{"compound": "Si2GeSn", "space_group": "P-4m2", "system": "under +2.4% of biaxial strain in the (001) plane", "method": "DFT-HSE06", "calculated widest gap near the Fermi level [eV]": 0.571, "calculated gap between filled and empty levels [eV]": 0.571}
{"compound": "Al2Ga2SiO8", "space_group": "Cm, #8", "system": "point defect N_O (next to 2 Al and 1 Si), x_N = 12.5%", "method": "DFT (LDA)", "net spin moment of the cell [μB]": 1, "largest spin moment on one atom [μB]": 0.280}
{"compound": "Fe2YSi2(100) surface", "space_group": "I4/mmm, #139", "system": "5.9 Å thick film", "method": "SevenNet-0 (machine-learned potential)", "surface energy [J/m²]": 1.90}
{"compound": "InGaTe2", "space_group": "P4/mmm", "system": "neutral Ga vacancy, 32-atom cell, from the pure elements", "method": "DFT-PBE", "defect formation energy [eV]": 0.51}
{"compound": "WO2Cl2", "space_group": "Pmc21, #26", "system": "nanosheet, 2-layer", "method": "HSE06@PBE", "calculated band gap [eV]": 3.29, "observed": "bulk WO2Cl2 (Cc): band gap = 2.8 eV (UV-vis diffuse reflectance)"}
{"compound": "Ca2AsBr", "space_group": "P3m1, #156", "method": "DFT-PBEsol", "volume [Å³ per atom]": 30.8}
{"compound": "TaP(11-20) surface", "space_group": "P-6m2, #187", "system": "11.5 Å thick film", "method": "DFT-r2SCAN", "remark": "doubtful: it includes the strain energy of another functional's geometry", "surface energy [J/m²]": 2.72}
{"compound": "ordered NbS0.5Se1.5", "space_group": "P3m1, #156", "system": "point defect V_Se⁰ (site 3 of 3), 24 atoms per supercell", "method": "PBE+D3(BJ)", "remark": "doubtful", "density of states within about 0.4 eV of the Fermi level [states/eV per atom]": 0.581}
{"compound": "ordered Sc0.8Al0.2N", "space_group": "R-3m, #166", "system": "point defect Si_N (site 3 of 3), on 1 of 20 sublattice sites", "method": "SevenNet-0+D3(BJ) (machine-learned potential)", "substitution energy [eV]": 7.24}
{"compound": "Ta2ScYO8", "space_group": "P2, #3", "method": "DFT-PBE", "hole mass (harmonic mean over directions) [m_e]": 2.642}
{"compound": "La2Ti2SiO9", "space_group": "C2/m", "method": "DFT-r2SCAN", "lattice constant a [Å]": 17.04, "lattice constant b [Å]": 5.754, "lattice constant c [Å]": 7.644, "β of the conventional cell [°]": 111.2, "observed": "a = 17.029, b = 5.742, c = 7.631 Å (diffraction structure determination, on the paper's own axes)"}
{"compound": "ordered Sn0.5Si0.5O2(100) surface", "space_group": "I-4, #82", "system": "10.5 Å thick film", "method": "DFT-PBEsol", "calculated band gap [eV]": 2.55}
{"compound": "NbTaO5(010) surface", "space_group": "P21/m, #11", "system": "7.7 Å thick film", "method": "DFT-PBE", "calculated smallest direct gap [eV]": 3.025}
{"compound": "CuV2O6", "space_group": "P-1", "system": "(100) surface, 3.5 Å film", "method": "DFT-PBEsol", "ionization potential [eV]": 6.45}
{"compound": "TiNbCN", "space_group": "P3m1", "system": "V substituting for Ti, 1 in 9", "method": "DFT-PBE", "density of states within about 0.4 eV of the Fermi level [states/eV per atom]": 0.332}
{"compound": "fcc Ni(110) surface", "system": "11.2 Å thick film", "method": "DFT-PBEsol", "work function [eV]": 4.18, "observed": "work function = 5.04 eV (fcc, single crystal, (110) face, photoemission)"}
{"compound": "CuAu-ordered InGaP2", "space_group": "P-4m2", "system": "Pb substituting for In, 1 in 8", "method": "DFT-PBE", "calculated widest gap near the Fermi level [eV]": 0.674, "calculated gap between filled and empty levels [eV]": 0.000, "observed": "InGaP2 (phase not stated): band gap = 1.83 eV (p-type)"}
{"compound": "NbP", "space_group": "I41md", "system": "(110) surface, 7.1 Å film", "method": "DFT-r2SCAN", "work function [eV]": 3.89}
{"compound": "Mo2WTaS8", "space_group": "Pmm2, #25", "system": "point defect Ta_Mo⁰ (site 1 of 2), 24 atoms per supercell", "method": "DFT-r2SCAN", "density of states within about 0.4 eV of the Fermi level [states/eV per atom]": 0.285}
{"compound": "L21 AlFe2Cr", "method": "DFT-PBEsol", "volume [Å³ per atom]": 11.0}
{"compound": "face-centered cubic Rh(111) surface", "system": "4.4 Å thick film", "method": "PW91", "surface energy [J/m²]": 1.97}
{"compound": "ordered Hf0.75Zr0.25C", "space_group": "R-3m, #166", "system": "point defect V_Hf⁰ (site 1 of 2), 32 atoms per supercell", "method": "DFT-PBE", "mean outward shift of the defect site's first shell of neighbours [Å]": 0.091, "largest shift of a host atom [Å]": 0.094}
{"compound": "GaInNAs", "space_group": "P3m1, #156", "method": "PET-OMat-S (machine-learned potential)", "volume [Å³ per atom]": 19.7}
{"compound": "ordered Ge0.5Si0.5O2", "space_group": "Pmn21, #31", "method": "HSE06@PBE", "calculated smallest direct gap [eV]": 4.877}
{"compound": "VTiGe4(110) surface", "space_group": "F222, #22", "system": "6.5 Å thick film", "method": "SevenNet-0 (machine-learned potential)", "surface energy [J/m²]": 0.87}
{"compound": "TaWO4", "space_group": "P-421m, #113", "system": "point defect F_O (next to 2 Ta and 1 W), on 1 of 16 sublattice sites", "method": "DFT-PBE", "density of states within about 0.4 eV of the Fermi level [states/eV per atom]": 0.341}
{"compound": "MoSeTe", "space_group": "P21/m, #11", "method": "PBE+D3(BJ)", "mean spacing of the layers [Å]": 6.488}
{"compound": "PbSe", "space_group": "Cmcm, #63", "system": "nanosheet, 1L nanosheet", "method": "optB88-vdW", "mean electron mass [electron masses]": 0.13}
{"compound": "Na2HCl", "system": "film with its surfaces parallel to the (11-20) planes, ~7 Å thick ({110} of the parent cubic lattice), outermost Cl replaced by F", "method": "DFT-PBEsol", "electron affinity [eV]": 1.05}
{"compound": "PtPdCo6Si8", "space_group": "R3, #146", "method": "MACE-MPA-0 (machine-learned potential)", "volume [Å³ per atom]": 11.6}
{"compound": "AlPtCoTi", "space_group": "Pmmm, #47", "method": "WC", "density of states within about 0.4 eV of the Fermi level [states/eV per atom]": 0.987}
{"compound": "alpha′-FeCo", "system": "point defect V_Fe⁰, 32 atoms per supercell", "method": "DFT-PBE", "remark": "doubtful", "density of states within about 0.4 eV of the Fermi level [states/eV per atom]": 0.562, "spin polarisation near the Fermi level [%]": -47.08}